{"formula": "Co2Ni2GePb", "sg": "P4mm", "xc": "MACE-MPA-0 (machine-learned potential)", "lowest ω_opt(Γ) (< 0 if imaginary) [cm⁻¹]": 52.31}
{"formula": "AlN", "sg": "Fm-3m", "case": "+1.6% uniaxial strain along [111], other dimensions held", "xc": "PBEsol", "ΔE vs. the undeformed cell [meV per atom]": 4.349, "applied uniaxial stress (σ > 0 for tension) [GPa]": 10.54}
{"formula": "α-germanium telluride", "sg": "R3m, rhombohedral", "xc": "PBE0", "calculated minimum direct band gap [eV]": 1.687}
{"formula": "WVS3Se", "sg": "P3m1", "case": "+1% biaxial strain in the (0001) plane", "xc": "MS2", "net magnetic moment μ [μB per atom]": 0.2}
{"formula": "Zn5NiO6", "sg": "C2/m", "xc": "r2SCAN", "electron effective mass [m_0]": 0.24}
{"formula": "BaPO3", "sg": "C2/m", "xc": "r2SCAN", "remark": "without LO-TO splitting", "highest phonon wavenumber at q = 0 (without LO–TO splitting) [cm⁻¹]": 774}
{"formula": "Lu4S2TeSeH4", "sg": "C2/m", "xc": "r2SCAN", "cell volume per atom [Å³ per atom]": 16}
{"formula": "Zn2AgGa", "sg": "P4/mmm", "xc": "r2SCAN+rVV10", "near-Fermi-level density of states (DOS, window half-width ≈ 0.2 eV) [states/eV per atom]": 0.289, "directionally averaged bare plasma frequency [eV]": 9.839, "intraband plasma frequency ω_p (E ∥ ab) [eV]": 10.17, "bare c-axis plasma frequency ω_p,c [eV]": 9.150, "directionally averaged resistivity–mean free path product [10⁻¹⁶ Ω m²]": 7.497, "in-plane ρ_0 × λ (⊥ c) [10⁻¹⁶ Ω m²]": 6.921}
{"formula": "cubic Zn2Si", "sg": "Fm-3m, cubic", "xc": "RPA@r2SCAN", "E_f [eV/atom]": 0.1}
{"formula": "rhombohedral BaSrPdGa", "sg": "R3m, rhombohedral", "xc": "r2SCAN+rVV10", "cell volume per atom [Å³ per atom]": 36}
{"formula": "BGe2P", "sg": "I-42d", "xc": "r2SCAN", "calculated energy gap [eV]": 0.6}
{"formula": "trigonal NbVN", "sg": "P31m, trigonal", "xc": "r2SCAN", "near-Fermi-level density of states (DOS, window half-width ≈ 0.2 eV) [states/eV per atom]": 0.428}
{"formula": "Ga4Se2Te3S", "sg": "P1", "xc": "BLYP", "harmonic average of the effective mass of holes over crystal directions [m_0]": 0.835}
{"formula": "Mn3Ni", "sg": "Pm-3m", "xc": "GAM", "remark": "doubtful", "Fermi-surface average of v_F [10⁵ m/s]": 2.494, "Voigt–Reuss–Hill shear modulus [GPa]": 153.2, "E_VRH [GPa]": 381.1, "elastic tensor component C11 [GPa]": 363.6, "elastic tensor component C12 [GPa]": 190.4, "elastic tensor component C44 [GPa]": 224.3}
{"formula": "cubic LaYCd2", "sg": "Fm-3m, cubic", "xc": "PBEsol", "remark": "without LO-TO splitting", "highest phonon wavenumber at q = 0 (without LO–TO splitting) [cm⁻¹]": 127}
{"formula": "Cu2CdSiSe4", "sg": "Pmn21", "case": "+6.75% shear strain between [100] and [001]", "xc": "SCAN0", "calculated energy gap [eV]": 2.4}
{"formula": "tetragonal Rb2TlPO4", "sg": "I-42m, tetragonal", "xc": "HSEsol", "calculated minimum direct band gap [eV]": 4.581, "harmonic average of the effective mass of holes over crystal directions [m_0]": 2.752}
{"formula": "tetragonal SmOsGe3", "sg": "I4mm, tetragonal", "case": "on the lattice of LaOsGe3", "xc": "optB88-vdW+U", "near-Fermi-level density of states (DOS, window half-width ≈ 0.2 eV) [states/eV per atom]": 0.948, "near-E_F spin polarization [%]": 48.98, "largest on-site spin moment [μB]": 5.623}
{"formula": "orthorhombic tin triphosphide", "sg": "Pmm2, orthorhombic", "case": "on the lattice of SnAs3", "xc": "r2SCAN", "lowest ω_opt(Γ) (< 0 if imaginary) [cm⁻¹]": -303.9}
{"formula": "monoclinic silver plumbite", "sg": "C2/c, monoclinic", "case": "+1.2% biaxial strain in the (010) plane", "experimental value": "unstrained Ag2PbO2 (C2/c): volume = 17.30 Å³/atom (diffraction)", "xc": "r2SCAN", "cell volume per atom [Å³ per atom]": 18}
{"formula": "rhombohedral AcRhH6", "sg": "R-3m, rhombohedral", "xc": "r2SCAN", "cell volume per atom [Å³ per atom]": 10}
{"formula": "monoclinic Hf2TiSnSe8", "sg": "C2/m, monoclinic", "xc": "HSE06+D3(BJ)", "cell volume per atom [Å³ per atom]": 23}
{"formula": "monoclinic TiSiTa2C4", "sg": "P2/m, monoclinic", "xc": "vdW-DF2", "cell volume per atom [Å³ per atom]": 11}
{"formula": "tetragonal SrAgSeCl", "sg": "P4/nmm, tetragonal", "case": "on the lattice of SrAgTeCl", "xc": "LDA", "remark": "doubtful", "mean electronic dielectric constant ε_∞": 7.072, "n_∞ (orientational average)": 2.659}